Simulation summary

According to r2SCAN, Mg6Rh2Pt [#164] has a formation energy per atom of -0.5 eV atom⁻¹. At the SevenNet-l3i5 (machine-learned potential) level, Fe3ZnCd2 [#123] (remark: without LO-TO splitting) shows a highest phonon wavenumber at q = 0 (without LO–TO splitting) of 245 1/cm. At the HSE03 level, Ca6In2O [#225] shows a V/N of 28 Å^3/atom. At the r2SCAN level, Y6Cu6InGe2 [#12] (at 5 GPa) shows a lattice parameter along the a axis of 8.109 Å, a unit-cell edge length b of 13.21 Å, a cell parameter along the c axis of 5.406 Å, a density of 6.819 g/cm3, an avg. NN distance rNN of 2.645 Å and a shortest Ge–neighbor distance in the first coordination shell of 2.630 Å. At the PBEsol level, TaMo2CN2 [#156] shows a formation energy per atom of -0.7 eV atom⁻¹. According to HSE06, Mn2P [P63/mmc] has a V/N of 11 Å^3/atom. As measured, Mn2P (P-62m) has a volume of 12.26 Å³/atom (diffraction). According to PBEsol, KRuO3 [#148] (remark: doubtful: the average over energy may be far from the value at the Fermi level itself, and can even change the other way) has a near-Fermi-level density of states (DOS, window half-width ≈ 0.2 eV) of 0.620 states/eV per atom. At the r2SCAN level, a sheet of GeSeTe shows a work function φ of 5.3 eV. According to vdW-DF-C09, Mn2CrGaO6 [#146] has a computed energy band gap of 0.0 eV. At the PBEsol level, RbSrSb [#194] (remark: doubtful) shows an ε(0) of 19. According to r2SCAN-L, Ti2Ni4ZnAl [#164] has a V/N of 13 Å^3/atom. At the MACE-MPA-0 (machine-learned potential) level, Fe2PdNi5 [Pbam] shows a bulk modulus B of 199 GPa.